When AlCl3 (space group C2/m) (-0.75% biaxial strain in the (001) plane) is calculated with PBE+D3(BJ), the static dielectric constant κ is 5.6.
When Si2COS (space group Cc) (-2.4% uniaxial strain along [010], other dimensions held) is calculated with WC, the direction-averaged hole mass mh (harmonic mean) is 1.162 m0.
When NaInO2 (space group R-3m) is calculated with HSE06@PBE, the computed band gap Eg is 3.27 eV. When it is measured, the band gap is 3.9 eV (rhombohedral delafossite, powder, diffuse reflectance spectroscopy).
We ran r2SCAN meta-GGA on Mn3VO4F3 (space group R3) and found that its largest single-site spin moment (m_max) is 4.510 Bohr magnetons.
We ran WC on Ti2SiSn (space group Pmmm) (on the lattice of Ti2SiGe) and found that its computed band gap Eg is 0.00 eV.
We ran rev-vdW-DF2 on a free-standing 2D crystal of SnGeSe2 (+3% biaxial strain in its plane) and found that its E_vac − E_VBM is 5.24 eV.
When InGa3B2N6 (space group P3m1) is calculated with DFT-LDA (remark: doubtful: it includes the strain energy of another functional's geometry), the enthalpy of formation is -0.43 eV per atom.
We ran rigid-ion Morse (force field) on Mg3ZnSi2O8 (space group R-3m) and found that its elastic tensor component C44 is 95.85 GPa, its ν (Hill average) is 0.271, its aggregate compressional wave velocity VP is 8.957 km/s, its polycrystalline shear wave velocity is 5.024 km/s and its Debye temperature from elastic constants is 783.2 K.
When YNbO4 (yttrium orthoniobate) (space group Cmmm) is calculated with DFT (PBE), the enthalpy of formation is -3.06 eV per atom.
When MgCl2 (anhydrous magnesium chloride) (space group P42/mnm) is calculated with DFT (PBE), the static dielectric constant κ is 8.8.
We ran PET-OMat-S (machine-learned potential) on ReNiP (space group P-62m) and found that its enthalpy of formation is -0.28 eV per atom.
When Co2AgPd2Si5 (space group P4mm) is calculated with TPSS (remark: doubtful: it includes the strain energy of another functional's geometry), the enthalpy of formation is -0.22 eV per atom.
We ran DFT (PBEsol) on Pb2ZrTiO6 (lead zirconate titanate 50/50) (space group P4/mmm) (at 7.5 GPa) and found that its direction-averaged hole mass mh (harmonic mean) is 0.409 m0.
We ran DFT (PBE) on Cd2InGa3O8 (space group R-3m) (+1.2% biaxial strain in the (0001) plane) and found that its computed band gap Eg is 1.41 eV.
When In2AlP2As (space group P3m1) is calculated with PET-MAD-S 1.6 (machine-learned potential), the cell volume per atom is 24.8 Å^3/atom.
When SnWO5 (space group Cc) (-2% uniaxial strain along [010]) is calculated with PET-OMat-S (machine-learned potential), the E(ε) − E(0) is 1.577 meV atom⁻¹ and the uniaxial stress σ (positive in tension) is -2.080 GPa.
We ran HSE06@PBE on Lu2Si2O7 (lutetium disilicate) (space group C2/m) and found that its computed Eg (direct) is 6.621 eV. In experiments on Lu2Si2O7 (C2/m), the optical gap is 7.15 eV (10 K, exciton peak in synchrotron VUV luminescence excitation).
When MgZnTe2 (space group P3m1) (+2% biaxial strain in the (0001) plane, other dimensions held) is calculated with DFT (PBE), the E(ε) − E(0) is 6.424 meV atom⁻¹ and the average in-plane stress (tensile positive) is 1.591 GPa.
We ran HSE06@PBE on In2GaAlS6 (space group R3) and found that its computed Eg (direct) is 1.676 eV.
We ran DFT (PBE) on Ta3Hf5Si8 (space group Pmm2) and found that its DOS near EF (about ±0.4 eV) is 0.494 states/eV per atom.
When NaAgSe (space group P4/nmm) is calculated with PBE+D3(BJ) (remark: without LO-TO splitting), the top zone-centre optical mode is 188 cm⁻¹.
When MoCrSi2 (space group P21) (-1.6% biaxial strain in the (100) plane) is calculated with r2SCAN meta-GGA, the longest center-to-vertex distance in the Cr coordination polyhedron is 2.943 Å and the strain component in the direction normal to (100) is 1.114 %.
We ran DFT (PBE) on FeCo6Ni5 (space group P3m1) and found that its cell volume per atom is 10.9 Å^3/atom.
We ran DFT-LDA on CoSi (cobalt monosilicide) (space group P63/mmc) (remark: doubtful: it includes the strain energy of another functional's geometry) and found that its structural energy difference relative to the P213 form is 267.5 meV atom⁻¹.